r2SCAN meta-GGA predicts that hexagonal Pb2Fe9Ge7 (P6/mmm) has a volume per atom of 15.7 Å^3/atom.

r2SCAN meta-GGA gives orthorhombic MnBa2O4 (Pnma) a volume per atom of 16.6 Å^3/atom.

r2SCAN meta-GGA predicts that cubic CdNi4Gd (F-43m) has a volume per atom of 14.3 Å^3/atom.

r2SCAN meta-GGA predicts that rhombohedral Mn3ZnO7 (R-3) has a volume per atom of 10.6 Å^3/atom.

r2SCAN meta-GGA predicts that trigonal Ag2Pt (P-3m1) has a volume per atom of 16.3 Å^3/atom.

r2SCAN+U gives monoclinic Mn4Ce4O11 (Pm) a volume per atom of 13.1 Å^3/atom.

r2SCAN meta-GGA gives trigonal InFeMn7Nb3 (P3m1) a volume per atom of 14.4 Å^3/atom.

DFT-LDA gives pilsenite (Bi4Te3) (R-3m) a volume per atom of 32.9 Å^3/atom. Experimentally, it has a volume of 34.22 Å³/atom (diffraction).

r2SCAN meta-GGA gives cubic PtLiH3 (Pm-3m) a volume per atom of 8.7 Å^3/atom.

HSE06 hybrid DFT predicts that bixbyite-type vanadium trioxide has a volume per atom of 10.3 Å^3/atom. Measurements on V2O3 (R-3c) find a volume of 9.86 Å³/atom (diffraction).

r2SCAN meta-GGA predicts that ScPd15Pb4 (P4/mmm) has a volume per atom of 16.7 Å^3/atom.

r2SCAN meta-GGA predicts that monoclinic HgAg2GeTeSe3 (Cm) has a volume per atom of 27.8 Å^3/atom.

r2SCAN meta-GGA predicts that tetragonal Ni5Mn2Ge (P4/mmm) has a volume per atom of 11.4 Å^3/atom.

r2SCAN+U+rVV10 predicts that orthorhombic WVO4 (Pbcn) has a volume per atom of 10.5 Å^3/atom.

r2SCAN meta-GGA predicts that orthorhombic GaY2P (Cmcm) has a volume per atom of 23.6 Å^3/atom.

r2SCAN meta-GGA gives scheelite-type BaMoO4 (I41/a) a volume per atom of 16.8 Å^3/atom. In the lab, it shows a volume of 16.67 Å³/atom (298 K, diffraction).

r2SCAN meta-GGA gives rhombohedral YCa4Se5 (R-3m) a volume per atom of 25.5 Å^3/atom.

r2SCAN meta-GGA predicts that tetragonal ReTi2B2 (P4/mbm) has a volume per atom of 11.1 Å^3/atom. Experimentally, ReTi2B2 (P4/mbm) has a volume of 11.09 Å³/atom (diffraction).

r2SCAN meta-GGA gives monoclinic CoMn3B4 (Pm) a volume per atom of 8.2 Å^3/atom.

r2SCAN meta-GGA gives tetragonal NiTiMg (P4/nmm) a volume per atom of 15.7 Å^3/atom.

r2SCAN+U gives monoclinic MnB2O4 (P2_1/c) a volume per atom of 8.3 Å^3/atom.

r2SCAN meta-GGA gives cubic LaNa3O3 (Pm-3m) a volume per atom of 16.4 Å^3/atom.

r2SCANh gives orthorhombic Ca2BiO6As (Cmc2_1) a volume per atom of 14.6 Å^3/atom. When it is measured, the volume is 14.75 Å³/atom (diffraction).

HSE06 hybrid DFT predicts that tetragonal HgAg2SiSe4 (I-42m) has a volume per atom of 26.0 Å^3/atom.

HSE06 hybrid DFT gives zircon-type CrLuO4 a volume per atom of 12.7 Å^3/atom. As measured, CrLuO4 (I41/amd) has a volume of 12.76 Å³/atom (diffraction).

r2SCAN meta-GGA predicts that orthorhombic Co2Y2SiC (Immm) has a volume per atom of 16.5 Å^3/atom.

r2SCAN meta-GGA gives wurtz-stannite MgCu2SiS4 a volume per atom of 18.6 Å^3/atom. Measurements on it find a volume of 18.83 Å³/atom (293 K, diffraction).

r2SCAN meta-GGA gives monoclinic Al9Mn3Ca (C2/m) a volume per atom of 16.0 Å^3/atom.

r2SCAN+rVV10 predicts that triclinic SrNaP3O9 (P-1) has a volume per atom of 12.9 Å^3/atom.

r2SCAN+rVV10 gives rhombohedral AlCdSbTe (R3m) a volume per atom of 31.6 Å^3/atom.

r2SCAN meta-GGA gives hexagonal Co3Fe2Er (P6/mmm) a volume per atom of 13.9 Å^3/atom.

r2SCAN meta-GGA gives Ra4Hf3O10 (I4/mmm) a volume per atom of 16.1 Å^3/atom.